crystal, symmetry, theory, volume [Å³ per atom], measured
hexagonal Sr2SbI, P63/mmc, r2SCAN+rVV10, 40, -
rhombohedral (Br2)(NH3)2, R-3m, r2SCAN+D4, 13, -
trigonal Li5BiI2, P3m1, r2SCAN+rVV10, 26, -
BiBO3, R-3c, HSE06+D3, 13, BiBO3 (P21/c): volume = 13.07 Å³/atom (diffraction)
tetragonal Rb2AuI, P4/mmm, DFT-r2SCAN, 39, -
monoclinic CaMoO3, P21/c, r2SCAN+U, 12, CaMoO3 (Pnma): volume = 11.84 Å³/atom (diffraction)
hexagonal CeRu3B2, P6/mmm, DFT-r2SCAN, 13, volume = 13.19 Å³/atom (diffraction)
cubic cesium hexafluoroniobate(V), Fm-3m, DFT-r2SCAN, 30, CsNbF6 (R-3): volume = 18.22 Å³/atom (diffraction)